First-principles data

[MACE-MPA-0+D3(BJ) (machine-learned potential)] Zr2N2S (P-3m1), -0.8% uniaxial strain along [0001]: volume = 14 Å^3/atom; vs expt.: unstrained Zr2N2S (P-3m1): volume = 14.43 Å³/atom (diffraction)
[r2SCAN+D3(BJ)] Nb3S5Te (Cm, #8): enthalpy of formation = -1.2 eV/atom
[r2SCAN+rVV10] GeBi2S4 (R-3m, #166): minimum optical phonon frequency ω_min at the Γ point (imaginary modes negative) = -52.01 cm-1
[rVV10] GeP (P-3m1): minimum optical phonon frequency ω_min at the Γ point (imaginary modes negative) = 66.41 cm-1
[PET-OMAD-S (machine-learned potential)] AgScSe2 (P-3m1, #164), pressurized to 2 GPa: volume = 20 Å^3/atom
[r2SCAN+D3(BJ)-ATM+SOC] TaNb3Au2 (Amm2): enthalpy of formation = -0.2 eV/atom
[HLE17] ZrSrN2 (R-3m, #166), +3.6% biaxial (0001) strain at constant perpendicular cell length: calculated band gap = 0.9 eV
[PET-OMat-S (machine-learned potential)] NbAsO5 (P4/n): volume = 13 Å^3/atom
[mBEEF] Ba2GaTaO6 (Fm-3m): volume = 13 Å^3/atom
[rVV10] NOF (P212121), at 4.5 GPa (remark: doubtful: the cells may differ in a second way, such as a distortion that only some of them made, so their differences needn't come from the stated change): average nearest-neighbour interatomic distance = 1.400 Å, shortest bond length from F to its first coordination sphere = 1.989 Å, maximum distance from F to its first-shell neighbors = 1.989 Å
[PET-OMAD-S (machine-learned potential)] Ti2Nb3HfN6 (P3m1, #156): enthalpy of formation = -1.6 eV/atom
[PET-OMat-S (machine-learned potential)] Co2LuLaSi2 (Imma, #74) (remark: doubtful: it relaxed to a cell whose proportions differ from the given one's by over 8%; without LO-TO splitting): highest Γ-point phonon frequency = 359 cm-1
[r2SCAN+SOC] Sn3Cu2Sc (P6/mmm, #191): volume = 22 Å^3/atom
[LDA] CuSiPS (R3m): volume = 17 Å^3/atom
[HSE06] Ti2Ge (P63/mmc): calculated band gap = 0.0 eV
[r2SCAN+SOC] Zn2BeCdS4 (R3m, #160) (remark: doubtful: it includes the strain energy of another functional's geometry): enthalpy of formation = -0.9 eV/atom
[r²SCAN] Al3GaN2As2 (P3m1, #156): minimum optical phonon frequency ω_min at the Γ point (imaginary modes negative) = 60.16 cm-1
[PBEsol] SnSr2O2SeS (Cm, #8), biaxially strained by +1% in the (100) plane: strain energy E_s = 1.403 meV/atom, mean in-plane stress (negative in compression) = 1.087 GPa
[PBEsol] Pd2Nb (Immm, #71), biaxially strained by -2% in the (100) plane: electronic density of states near the Fermi level (within about 0.2 eV) = 0.608 states/eV per atom, mean carrier speed at the Fermi energy = 5.192 10⁵ m/s, strain energy E_s = 14.29 meV/atom, mean in-plane stress (negative in compression) = -7.176 GPa
[r²SCAN] fcc Ir (Fm-3m): incompressibility = 379 GPa; vs expt.: bulk modulus = 355 GPa (fcc, 300 K)
[LDA] AlGaNAs (P2221, #17), +2% biaxial (010) strain at constant perpendicular cell length (remark: doubtful: the average over energy may be far from the value at the Fermi level itself, and can even change the other way): electronic density of states near the Fermi level (within about 0.2 eV) = 0.173 states/eV per atom
[r²SCAN] cubic SrF2 (Fm-3m): calculated band gap = 7.6 eV
[HISS] Sn3V (I4/mmm, #139): volume = 24 Å^3/atom
[r²SCAN] GaInZn2Ag4 (Cmmm, #65), uniaxial strain ε = -0.75% along [001]: minimum optical phonon frequency ω_min at the Γ point (imaginary modes negative) = 30.15 cm-1